Calculated properties

[r2SCAN meta-GGA] B3IrRe6 (space group P6_3mc), (20-21) facet: surface energy = 3.38 J/m²
[ensemble Monte Carlo (on r2SCAN's valleys corrected by HSE06)] GaLiN2Zn (space group P-4m2): mean velocity of electrons over their first 50 nm at 300 kV/cm = 3.91 10⁷ cm/s, drift velocity of electrons at 300 kV/cm = 2.16 10⁷ cm/s
[B3LYP] AlNaO16Ti7 (space group Pmm2): density = 3.09 g/cm³, energy above competing phases = 79 meV/atom
[r2SCAN+rVV10] Ag3AuMg4Sb4 (space group I-4c2), (001) facet: work function = 4.20 eV
[DD-r2SCANH] CMgN2 (space group R-3m): theoretical band gap = 6.64 eV
[r2SCAN meta-GGA] F3Li3MgNiO2 (space group P4/nmm): bulk modulus = 116 GPa
[r2SCAN meta-GGA] AgCuHgSnTe4 (space group I-4), temperature: 300, doping: 20: complexity factor with 10²⁰ electrons per cm³ at 300 K = 1.8, complexity factor with 10²⁰ holes per cm³ at 300 K = 1.3, two-signed Seebeck coefficient at 300 K = -1 μV/K
[r2SCAN+U] post-perovskite Ga2O3, non-spin-polarized: volume = 9.2 Å³ per atom [expt.: Ga2O3 (C2/m): volume = 10.44 Å³/atom (273 K, diffraction)]